Simulation summary

LaVO3 (Pnma) by r2SCAN+U => volume 12 Å³/atom; vs expt.: volume 12.11 Å³/atom (diffraction)
MgHgTe2 (P3m1) by r2SCAN+rVV10 => volume 34 Å³/atom
trigonal Zr$_4$Pb$_3$C$_2$ (P3m1) by r2SCAN meta-GGA => volume 20 Å³/atom
monoclinic PtTi$_{13}$O$_{28}$ (C2) by r2SCAN+U => volume 12 Å³/atom
tetragonal La$_3$Mo$_2$N$_6$ (I4/mmm) by r2SCAN meta-GGA => volume 15 Å³/atom
Fe5As2Te2 (C2/m) by r2SCAN meta-GGA => volume 18 Å³/atom
rhombohedral K$_2$Th$_5$Sb$_6$ (R$\bar{3}$m) by r2SCAN+rVV10 => volume 37 Å³/atom
CsRbKSnBS5 (P-1) by r2SCAN+rVV10 => volume 29 Å³/atom
Sc3Ti3N5 (P21/c) by r2SCAN meta-GGA => volume 11 Å³/atom
orthorhombic Pb$_8$BiNb$_5$Se$_{19}$ (Amm2), NSP calculation by r2SCAN+rVV10 => volume 25 Å³/atom
triclinic CdGe$_2$O$_5$ (P$\bar{1}$) by r2SCAN meta-GGA => volume 11 Å³/atom
tetragonal Hf$_2$VCrSi$_2$ (P$\bar{4}$m2) by r2SCAN meta-GGA => volume 16 Å³/atom
rhombohedral LiB$_2$C$_2$ (R$\bar{3}$m) by optB88-vdW => volume 8 Å³/atom
monoclinic InAl$_2$Te$_3$ (C2/m) by HSE06+D3 => volume 31 Å³/atom
monoclinic Ba$_8$V$_{15}$TcO$_{40}$(SeO$_3$)$_8$ (Pm) by r2SCAN meta-GGA => volume 14 Å³/atom
hexagonal WSi$_2$N$_4$ (P6$_3$/mmc) by HSE06 hybrid DFT => volume 11 Å³/atom